## GaAlN$_{2}$ [P3m1, no. 156], (11$\bar{2}$0) slab, 7.9 Å thick
HSE06@PBE results
computed band gap: 3.29 eV

## Ti2Mo3 [C2/m], (100) surface, 12.7 Å film
GGA-PBEsol results
computed band gap: 0.00 eV

## Pb$_{2}$ZrTiO$_{6}$ [I4mm, no. 107]
GW (G₀W₀@PBE) results
computed band gap: 2.91 eV

## ferroelectric LiNbO$_{3}$ [R3c, no. 161]
r²SCAN results
computed band gap: 3.95 eV
experiment: band gap 4.0 eV (trigonal)

## MnFePdSi, (110)-cut slab, ~8 Å thick, outermost Fe replaced by Cr
GGA-PBEsol results
computed band gap: 0.00 eV

## MgLiSn [F$\bar{4}$3m, no. 216]
GGA-PBE results
computed band gap: 0.00 eV

## SnSSe [P2/m]
optB88-vdW results
computed band gap: 0.67 eV
experiment: SnSSe (alloy, P-3m1): band gap 1.59 eV (nanostructure, diffuse reflectance)

## Y3TlZnP4 [P-43m]
GGA-PBE results
computed band gap: 1.03 eV

## Si$_{2}$CN$_{4}$ [Aea2, no. 41]
GGA-PBE results
computed band gap: 4.37 eV

## GaAl$_{3}$O$_{6}$ [R3, no. 146]
PBE0 results
computed band gap: 7.45 eV
experiment: GaAl3O6 (alloy, R-3c): band gap 7.88 eV (film, XPS energy-loss onset)

## HfZrZn, (110) film, about 9 Å thick, with Cd for the outermost Zn
GGA-PBEsol results
computed band gap: 0.00 eV

## HfO$_{2}$, (100)-cut slab, ~10 Å thick, outermost O replaced by Se
r²SCAN results
computed band gap: 1.24 eV

## thiospinel ZnCr$_{2}$S$_{4}$
BLYP results
remark: doubtful: the gap is so narrow that the bands may be crossed or inverted
computed band gap: 0.14 eV

## Hf$_{5}$C$_{2}$N$_{3}$ [R$\bar{3}$m, no. 166], (100) slab, 5.6 Å thick
GGA-PBEsol results
computed band gap: 0.00 eV

## calcite-type CdCO$_{3}$
GGA-PBEsol results
computed band gap: 2.76 eV

## Ga$_{3}$AlN$_{4}$ [P3m1, no. 156], (11$\bar{2}$0) slab, 6.4 Å thick
GGA-PBE results
computed band gap: 1.92 eV
experiment: Ga3AlN4 (alloy, P63mc): band gap 3.95 eV (film, 106 nm, 300 K, spectroscopic ellipsometry)

## InBiGaAlSb$_{4}$ [I$\bar{4}$, no. 82]
r²SCAN results
computed band gap: 0.00 eV

## Mo3ReS4Te4 [Pm]
DFT-LDA results
computed band gap: 0.00 eV

## In2AlP2As [P3m1], (11-20) surface, 6.2 Å film
PBE0@PBE results
computed band gap: 1.92 eV

## tetragonal CsO$_{2}$ [I4/mmm, no. 139]
PBE+D3(BJ) results
computed band gap: 0.00 eV

## SnGe4STe4 [Cm]
DFT-LDA results
computed band gap: 0.37 eV

## Si [P4$_{3}$2$_{1}$2, no. 96]
GGA-PBEsol results
computed band gap: 1.00 eV
experiment: Si (phase not stated): band gap 1.1 eV (indirect, bulk)

## AlB$_{2}$N$_{3}$ [P3m1, no. 156]
HSE06@PBE results
computed band gap: 4.36 eV

## PbSeO$_{3}$ [P2$_{1}$/m, no. 11]
HSE06@PBE results
computed band gap: 3.90 eV
experiment: band gap 3.17 eV